Calculated properties

Crystal; Symmetry; Method; Volume [Å³ per atom]; observed
monoclinic Ga2Te2S; Cc; PBE; 30.4; -
2H-Si; -; LDA; 19.7; Si (Fd-3m): volume = 20.02 Å³/atom (298 K, diffraction)
hexagonal delafossite ScCuO2; -; rigid-ion Morse (force field); 12.7; volume = 12.79 Å³/atom (250 K, diffraction)
hexagonal MgCd2Se3; P6_3mc; PET-OMat-S+D3(BJ) (machine-learned potential); 27.7; -
monoclinic Mg2SiGeN4; Pc; PET-OMat-S (machine-learned potential); 11.5; -
orthorhombic Ta2NbN3; Imm2; MACE-MPA-0 (machine-learned potential); 11.4; -
ilmenite-type LiNbO3; R-3; PBEsol; 11.0; volume = 11.26 Å³/atom (diffraction)
tetragonal SrCaTi2O6; I-42m; PBEsol; 11.4; -